Simulation summary

1. ilmenite-type NiMnO3: r2SCAN net magnetization 0.2 μ_B/atom; vs lab value: saturation moment per atom 0.152 μB (0 K)
2. tetragonal V9As [P4/m]: PBEsol calculated band-gap energy 0.0 eV
3. TlSO3Cl [P21/m]: rev-vdW-DF2 ΔE_f -1.2 eV/atom
4. tetragonal Sc2Au2InBi [I-42d]: PBE atomic volume 24 A^3/atom
5. rhombohedral LiBeAs [R3m]: r2SCAN ρ 3.69 g/cm³, E_compound − E_competing phases 42 meV per atom, cohesive energy (E_coh) 3.29 eV/atom; vs lab value: LiBeAs (ZrSiS type, P4/nmm): density 3.41 g/cm³ (single crystal)
6. cubic magnesium difluoride [Im-3m]: PBE calculated band-gap energy 6.7 eV; vs lab value: MgF2 (P42/mnm): band gap 12.4 eV (reflectance)
7. monoclinic Mn4As3O [Pm]: r2SCAN ΔE_f -0.7 eV/atom
8. Re3Os6Pd [Amm2]: r2SCAN ρ 21.09 g/cm³, E_compound − E_competing phases 63 meV per atom, cohesive energy (E_coh) 7.56 eV/atom, D(E_F) 0.58 per eV per atom
9. Cs2InAsCl6 [Fm-3m], gap: HSE06, wavelength: 589, thickness: 500: r²SCAN+rVV10 calculated E_P at the smallest direct gap 9.71 eV
10. RbBeP [Cmce]: r²SCAN+rVV10 bulk elastic modulus 39 GPa
11. tetragonal Sr2CoH5 [P4/nmm]: PBE ρ 3.82 g/cm³, E_compound − E_competing phases 23 meV per atom, cohesive energy (E_coh) 2.90 eV/atom
12. cubic Tc2FeSi [Fm-3m]: r2SCAN net magnetization 0.0 μ_B/atom
13. orthorhombic K4Fe2O3 [Ama2]: r2SCAN net magnetization 0.0 μ_B/atom
14. LiYMo2O8 [P-1]: r2SCAN net magnetization 0.0 μ_B/atom
15. dolomite-type MgSn(BO3)2: PBE net magnetization 0.0 μ_B/atom
16. triclinic Sr2FeAlO5 [P1]: r²SCAN+U calculated band-gap energy 2.4 eV
17. trigonal BiPoI [P3m1]: r²SCAN+rVV10 net magnetization 0.0 μ_B/atom
18. cubic Ti2Rh6B [Fm-3m]: r2SCAN atomic volume 13 A^3/atom
19. monoclinic ZnAlO(PO4) [C2/m]: r2SCAN bulk elastic modulus 94 GPa
20. tetragonal LaAu2Al2 [P4/nmm]: r2SCAN atomic volume 21 A^3/atom
21. orthorhombic BaCo2O3 [Imm2], double counting: following, kelvin: 600: PBEsol+DMFT at 600 K, paramagnetic DMFT band gap in the paramagnetic phase 3.2 eV, largest long-lived local moment along one axis in paramagnetic DMFT 2.9 Bohr magnetons, largest DMFT instantaneous on-site magnetic moment (z component) 2.88 Bohr magnetons
22. tetragonal KTlI2 [I4/mmm]: HSE06 calculated band-gap energy 3.5 eV
23. monoclinic ordered Sn0.1Ge0.8Si0.1 [Cm]: r2SCAN ρ 5.12 g/cm³, E_compound − E_competing phases 26 meV per atom, cohesive energy (E_coh) 3.87 eV/atom
24. half-Heusler TiPdSb: PBE highest magnetic moment on any atom 0.67 Bohr magnetons, volume magnetization μ_0M 0.16 T, abs(P(E_F)) 80 %, FM stabilisation energy against the most favourable competing order 15 meV per magnetic atom